| compound | space group | system | theory | remark | result | measured |
|---|---|---|---|---|---|---|
| magnesium aluminate | Cmcm | - | rigid-ion Morse (force field) | - | cell volume per atom 9 Å³ per atom | MgAl2O4 (Fd-3m): volume 9.42 Å³/atom (diffraction) |
| LaAgW2O8 | I-4 | - | HSE06 | - | heat of formation -2.3 eV atom⁻¹ | - |
| Ga3AlPAs3 | Pmm2 | ε_biax = +3% in the (001) plane, all other strains zero | r2SCAN | doubtful | one-third of the trace of the high-frequency dielectric tensor 10.83; isotropically averaged refractive index n(λ → ∞) 3.291 | - |
| zinc-blende SiGe | F-43m | - | MS2 | - | cell volume per atom 21 Å³ per atom | - |
| HfOTe | P4/nmm | - | ωB97X | - | cell volume per atom 20 Å³ per atom | - |
| Ir-Rh-Zn-Al compound IrRhZnAl | F-43m | under biaxial strain of -2.4% in the (110) plane | HSE06 | - | lowest ω_opt(Γ) (< 0 if imaginary) 187.1 cm^-1 | - |
| Na3TeF | Pm-3m | +3.6% [111] uniaxial strain, lateral dimensions fixed | PBEsol | - | static εr 12 | - |
| HgIn2Te2Se2 | P2 | - | AM05 | - | heat of formation -0.4 eV atom⁻¹ | - |
| SrPbFeNbO6 | F-43m | - | PBEsol | not the ground state; doubtful: two programs disagree under PBEsol | spin polarisation of the electronic states near the Fermi level -2.73 %; maximum site-projected spin moment 3.712 μ_B; energy relative to the composition-weighted average of Sr2FeNbO6 and Pb2FeNbO6 in their Fm-3m forms -0.107 meV atom⁻¹ | - |
| Cu2CdGeSeSTe2 | Cm | - | rev-vdW-DF2 | - | heat of formation -0.3 eV atom⁻¹ | - |
| Ta-Hf compound Ta2Hf5 | I4/mmm | - | vdW-DF | - | heat of formation 0.1 eV atom⁻¹ | - |
| M'-LuTaO4 | P2/c | - | PET-OMAD-S (machine-learned potential) | doubtful: this method may have relaxed the cell to another structure than the given one; without LO-TO splitting | highest optical phonon frequency at Γ 760 cm^-1 | - |